Simulation summary

| Compound | Symmetry | Case | Method | Remark | net spin moment [μB/atom] | experiment |
|---|---|---|---|---|---|---|
| FeCaOTe | P2_1/m | constrained to the CaFeOSe lattice | HSE06 | - | 0.00 | - |
| SnCoMn2 | F-43m | - | PBEsol+SOC | - | 1.93 | saturation moment per atom = 0.745 μB (polycrystal, 5 K, SQUID) |
| B2 RhMn | - | (110)-plane biaxial strain: +2.4% | HSEsol | - | 2.44 | - |
| Ga3Co2Mn | P4/mmm | (110)-plane biaxial strain: -1.2% | LDA | - | 0.40 | - |
| YNi3Zn2 | P6/mmm | on the lattice of YNi3Cu2 | BEEF-vdW | - | 0.00 | - |
| Sc2CrAuC | P4/mmm | at 4 GPa | AM05 | - | 0.36 | - |
| Ag5Co | Cmmm | - | r2SCAN | not the ground state | 0.32 | - |
| SmSb2O4Br | P4/mmm | - | HSE06 | - | 0.62 | - |
| Al2Rh3Fe | P4/mmm | +3% [100] uniaxial strain, lateral dimensions fixed | PBEsol | - | 0.69 | - |
| L12 Pd3Fe | - | - | r2SCAN+SOC | - | 1.10 | saturation moment per atom = 1 μB (Cu3Au type, approximate value) |
| NiCrLa2O6 | R-3 | - | PBEsol | - | 0.40 | - |
| TlGdS2 | R-3m | - | PBEsol | - | 1.75 | - |
| CoSnO3 | R-3 | - | PBEsol | - | 0.60 | - |
| CdZnPt8Co2 | I4/mmm | pressure: 15 GPa | HSE06 | - | 0.45 | - |
| NaMnSb | P4/nmm | - | HSE06 | - | 0.00 | - |
| Au5Cr | Pmmm | - | r2SCAN+rVV10 | - | 0.00 | - |
| Ag2AuNi | R3m | - | HSE06 | - | 0.25 | - |
| CuAuCo | P3m1 | (11-20)-plane biaxial strain: +1% | HISS | - | 0.68 | - |
| γ-dinickel orthosilicate | - | (110)-plane biaxial strain: -1.6% | TASK | - | 0.57 | - |
| MnNi4Ga3 | R-3m | - | r2SCAN+rVV10 | - | 0.57 | - |
| VAu2 | I4/mmm | - | r2SCAN | not the ground state | 0.74 | - |
| Mn6Se4TeS | Cm | - | r2SCAN | - | 2.50 | - |
| PdFe7 | Im-3m | - | PBEsol+SOC | - | 2.35 | - |
| TaCo2Ga | Fm-3m | -1.2% biaxial strain in the (001) plane | PBEsol | - | 0.48 | - |
| silver iron disulfide (AgFeS2) | I-4 | - | HSE06 | - | 0.00 | - |
| gamma′-tetracobalt nitride | - | +3% (111) biaxial strain, out-of-plane dimension fixed | TASK | - | 1.44 | - |
| Pt2FeCo | I-4m2 | - | r2SCAN | not the ground state | 0.33 | - |
| Al2Mn | P4/mmm | - | r2SCAN | - | 0.62 | - |
| Ni4CoMn | Pmm2 | - | rVV10 | - | 1.17 | - |
| Au8FeMnSc2 | I4/mmm | - | AM05 | - | 0.60 | - |
| ReNbSSe3 | P3m1 | - | SOGGA | - | 0.02 | - |
| CuCeGe | P6_3/mmc | (0001)-plane biaxial strain: +0.8% | HSE06 | - | 0.34 | unstrained CuCeGe (P63/mmc): saturation moment per atom = 0.4 μB (powder, 4.2 K, magnetization to 35 T extrapolated to zero field) |